## γ-Y2Si2O7(010) slab, film 10.8 angstroms in thickness
HSE06@PBE results
E_vac − E_CBM: 1.86 eV

## hexagonal ZrN(10-10) slab (P63/mmc), film 11.0 angstroms in thickness
PBE results
vacuum work function: 3.30 eV
lab value: ZrN (Fm-3m): work function = 3.9 eV

## tetragonal TaTiPN (I-4m2)
LDA results
volume: 12.7 Å3/atom

## monoclinic InGaAl4N6 (Cm), neutral vacancy on the Al sublattice (VAl) (site 3 of 4), 24 atoms/cell
PBE0+D3(BJ)-ATM results
remark: doubtful: the moment doesn't fit the electron count, so bands are partly filled on this k-mesh
calculated largest Eg near the Fermi energy: 1.200 eV
calculated electronic gap between occupied and empty levels: 0.000 eV
total spin moment ms of the cell: 2 Bohr magnetons
largest atomic spin magnetic moment: 0.595 Bohr magnetons

## monoclinic AgCu(001) slab (C2/m), film 4.3 angstroms in thickness
r2SCAN results
N(E) within ~0.2 eV of EF: 0.315 states/eV per atom

## monoclinic Cd4S3Se (Cm)
PBE0@PBE results
calculated band gap: 2.49 eV

## AlIn3P4 (P-43m), neutral P-on-In antisite, 32-atom cell, from the pure elements
SevenNet-l3i5+D3(BJ) (machine-learned potential) results
formation enthalpy: 1.46 eV

## zinc-blende CdTe
vdW-DF-cx results
bulk modulus: 41 GPa
lab value: bulk modulus = 42.4 GPa (cubic, 298 K)

## tetragonal Mg2CdZnO4(110) slab (P4mm), film 4.4 angstroms in thickness
HSE06@PBE results
calculated smallest direct gap: 3.237 eV

## CoPd2NiGe4 (Pm), Ga substituting for Ge (site 1 of 4), 25% Ga
LDA results
lattice parameter a: 5.527 Å
b lattice parameter: 3.307 Å
unit cell dimension c: 6.102 Å
average distance from the dopant site to its 8 nearest neighbors: 2.552 Å
relative change in mean atomic volume: -0.534 %

## orthorhombic VW2Si6(001) slab (Immm), film 9.5 angstroms in thickness
r2SCAN results
vacuum work function: 4.89 eV

## monoclinic Cu2SeO5 (C2/m)
MACE-MPA-0 (machine-learned potential) results
bulk modulus: 61 GPa

## monoclinic W3Mo2(100) slab (C2/m), film 10.6 angstroms in thickness
PBE results
surface energy γ: 3.59 J/m^2

## rhombohedral Bi2AlFeO6 (R3), Cd at the Fe position (CdFe), site fraction 1/4
PBE results
remark: not the ground state; doubtful: it includes the strain energy of another functional's geometry
substitution energy: 1.95 eV

## trigonal ZnS (P3m1), neutral vacancy on the Zn sublattice (VZn) (site 8 of 8), 48 atoms/cell
PBE results
remark: doubtful: the moment doesn't fit the electron count, so bands are partly filled on this k-mesh
total spin moment ms of the cell: 0.876 Bohr magnetons
largest atomic spin magnetic moment: 0.095 Bohr magnetons

## Cr3AlO4Cl4 (Amm2), sheet, 1 layer
r2SCAN results
largest atomic spin magnetic moment: 2.910 Bohr magnetons

## zinc-blende GaN (F-43m), (110) surface, 6.4 Å film
r2SCAN results
E_vac − E_CBM: 4.16 eV
lab value: GaN (P63mc): electron affinity = 4.1 eV

## monoclinic Hg3Sn (C2/m)
PBEsol results
volumetric mass density: 12.36 g/cm3
mean NN distance: 3.036 Å
lattice parameter a: 5.688 Å
b lattice parameter: 3.459 Å
unit cell dimension c: 9.974 Å
∠(a, c) of the conventional cell: 99.29 degrees

## α-BeCl2, Se at the Cl position (SeCl), x_Se = 25%
r2SCAN+D3(BJ) results
calculated largest Eg near the Fermi energy: 4.079 eV
calculated electronic gap between occupied and empty levels: 1.315 eV

## wurtzite GaAs (P63mc), (10-10) surface, 6.9 Å film
r2SCAN results
surface energy γ: 0.60 J/m^2
lab value: GaAs (F-43m): surface energy = 0.73 J/m² (single crystal, (110) face, indentation bend fracture)

## Fe2CoNi (P4/mmm), (110) surface, 6.8 Å film
MACE-MPA-0 (machine-learned potential) results
surface energy γ: 2.41 J/m^2

## trigonal Sn3SeTe2 (P-3m1)
PBEsol results
enthalpy of formation: -0.33 eV/atom

## rutile TiO2, Ta at the Ti position (TaTi), site fraction 1/8
LDA results
lattice parameter a: 4.581 Å
unit cell dimension c: 2.932 Å
average distance from the dopant site to its 6 nearest neighbors: 1.966 Å
relative change in mean atomic volume: 1.971 %

## 2H-AlN
SCAN results
remark: doubtful: it includes the strain energy of another functional's geometry
enthalpy of formation: -1.71 eV/atom
lab value: formation enthalpy = -318 kJ/mol (298 K, Kubaschewski thermochemical tables)